VNb2CN2 in No. 164
functional: r2SCAN meta-GGA
N(E) within ~0.2 eV of EF: 0.632 states/eV per atom
spin polarization P close to the Fermi level: 50.63 %
max. atomic spin moment ms: 1.724 μB

TlInNP in No. 160, under an applied pressure of 3 GPa
functional: PBE+D3(BJ)
remark: doubtful
average electron speed at the Fermi level: 3.974 10⁵ m/s

rock-salt InN in No. 225, -1.6% [001] uniaxial strain
functional: GFN1-xTB (tight binding)
remark: without LO-TO splitting
maximum zone-center phonon frequency (no LO-TO splitting): 292 cm^-1
expt.: InN (F-43m): highest zone-centre phonon 457 cm⁻¹ (film, Raman scattering)

Pd2FeCo in Pmm2
functional: PET-OMat-S (machine-learned potential)
remark: without LO-TO splitting
maximum zone-center phonon frequency (no LO-TO splitting): 229 cm^-1

Ag6Al5GaO12 in P-31m
functional: MACE-MPA-0 (machine-learned potential)
G_VRH: 66.91 GPa
VRH-averaged elastic modulus E: 175.5 GPa
C11: 261.6 GPa
C12: 87.25 GPa
C13: 67.65 GPa
C33: 461.4 GPa

CoPtNi2 in No. 99
functional: rSCAN
remark: doubtful: it includes the strain energy of another functional's geometry
enthalpy of formation: -0.02 eV per atom

ordered In0.625Al0.375N in No. 156, (0001) biaxial strain, ε = -0.8%
functional: GGA-PBE
reciprocal of the direction-averaged inverse hole effective mass: 0.260 m0
strain-induced change in total energy: 1.753 meV atom⁻¹
mean in-plane stress σ∥ (positive = tensile): -2.288 GPa

rhombohedral KNbO3 in R3m, at 4 GPa
functional: GGA-PBEsol
ΔV/V0: -2.620 %

LiAgGeS3 in No. 4
functional: WC
calculated energy gap: 1.40 eV

MnCoF4 in No. 65, -0.8% [100] uniaxial strain
functional: MACE-MPA-0 (machine-learned potential)
average volume per atom: 13.3 A^3/atom

PI3 in No. 148, under an applied pressure of 8 GPa
functional: r2SCAN+D3(BJ)
electron effective mass m*: 0.30 m0

ScPb2SbS6 in No. 225, using the ScPb2AsS6 cell parameters
functional: GGA-PBEsol
mean distance to the closest neighbouring atom: 2.589 Å
Sb-site bond length averaged over the 6 nearest neighbours: 2.388 Å